Tl2TiFCl4 (P4/mmm) by r²SCAN (remark: doubtful) => calculated max. energy gap near EF 1.560 eV
α-CdP2, point defect Al(P) (site 2 of 2), 1 in every 16 substituted by DFT-LDA => calculated max. energy gap near EF 0.416 eV, calculated highest occupied to lowest unoccupied eigenvalue gap 0.416 eV; vs lab value: undoped CdP2 (P43212): band gap 2.02 eV (single crystal, 293 K)
MgAl2O4 spinel (Fd-3m), Lu substituting for Mg, 1 in 8 by r2SCAN+rVV10 => calculated max. energy gap near EF 5.862 eV, calculated highest occupied to lowest unoccupied eigenvalue gap 0.000 eV
RbAuCl4 (C2/c) by N12-SX => calculated max. energy gap near EF 3.507 eV, calculated highest occupied to lowest unoccupied eigenvalue gap 3.507 eV; vs lab value: optical gap 2.37 eV (layered ABX4 type, monoclinic, powder absorption spectroscopy)